Calculated properties

Co₂Si (Pnma) by RPBE => m_spin(Co) 0.61 μB
VCo₃ (P6₃/mmc) by AM05 => ΔEf -0.22 eV per atom
Ti₂InC MAX phase by LAK => stiffness matrix element C33 258 GPa, stiffness matrix element C44 90.7 GPa, stiffness matrix element C66 118 GPa
AlB2-type ScB₂ by GGA-PBEsol => volume 9.8 A^3/atom; vs experimental value: volume 10.08 Å³/atom (diffraction)
YbFe2O4 (R-3m) by r2SCAN+rVV10 => a-axis length 3.428 Å, length of lattice vector c 24.893 Å; vs experimental value: a = 3.45 Å
α-Mg₃Sb₂ by HSE06, corrected for spin-orbit coupling => calculated energy band gap 0.46 eV; vs experimental value: band gap 0.82 eV (α, 298 K)
AsSeI (P21/c) by HSE (remark: it relaxed far from the starting structure) => volume 35.8 A^3/atom; vs experimental value: volume 30.09 Å³/atom (diffraction)
CsAg₅Te₃ (P4₂/mnm) by GGA-PBEsol => ΔEf -0.27 eV per atom
titanite-type CaSi₂O₅ (C2/c) by GGA-PBEsol => ΔEf -2.97 eV per atom; vs experimental value: CaSi2O5 (P-1): formation enthalpy -2483 kJ/mol (by high-temperature oxide melt calorimetry)
rock salt YbS (Fm3̄m) by GGA-PBE => bulk modulus B 61 GPa; vs experimental value: bulk modulus 72 GPa
hexagonal La2O3 (P-3m1) by PBE0, Reuss's bound, as under hydrostatic pressure => bulk modulus B 118 GPa; vs experimental value: bulk modulus 102 GPa (powder, high-pressure X-ray diffraction)
inverse spinel NiFe₂O₄ (Imma) by rev-vdW-DF2 => m_spin(Ni) 1.35 μB, m_spin(Fe) 3.47 μB; vs experimental value: NiFe2O4 (Fd-3m): ordered moment 4.73 μB (for Fe, octahedral site, neutron diffraction); NiFe2O4 (inverse spinel, Fd-3m): ordered moment 2.22 μB (for Ni, neutron diffraction)